{"compound": "Pb2SeO4F2", "space_group": "C2/c, #15", "system": "P_O center (site 1 of 2), 1 out of 16", "method": "r²SCAN-L", "net spin magnetisation per cell [μ_B]": 1, "maximum atom-resolved spin moment [μ_B]": 0.386}
{"compound": "AgCuO2", "space_group": "P63/mmc", "method": "WC", "remark": "doubtful: the run may have ended in a false, metastable or unconverged electronic or spin state", "DOS within ~0.4 eV of E_F [states/eV per atom]": 0.834, "spin polarization ratio near the Fermi energy [%]": 2.28, "maximum atom-resolved spin moment [μ_B]": 0.138}
{"compound": "Mg3Cd3S4Te2", "space_group": "P3m1, #156", "system": "I_Te center (next to 1 Cd and 3 Mg), 1 out of 8", "method": "PBEsol", "remark": "doubtful", "net spin magnetisation per cell [μ_B]": 0.399, "maximum atom-resolved spin moment [μ_B]": 0.014}
{"compound": "MnFeNiGa", "space_group": "F-43m, #216", "method": "HSE06", "total magnetic moment per atom [Bohr magnetons per atom]": 1.6, "expt.": "saturation moment per atom 0.8625 μB (5 K, SQUID magnetometry)"}
{"compound": "Y5Te", "space_group": "P4/mmm", "method": "r²SCAN", "unit-cell parameter a [Å]": 3.888, "lattice parameter c [Å]": 12.29}
{"compound": "RuZn3Cd3", "space_group": "C2/m, #12", "method": "optB88-vdW", "DOS within ~0.4 eV of E_F [states/eV per atom]": 0.395}
{"compound": "Ca6AuAg", "space_group": "I4/mmm", "system": "(100) surface, 13.0 Å film", "method": "optB88-vdW", "calculated E_gap [eV]": 0.0}
{"compound": "Ge4SSe2Te", "space_group": "Pm, #6", "method": "r²SCAN+rVV10+SOC", "formation energy [eV/atom]": -0.2}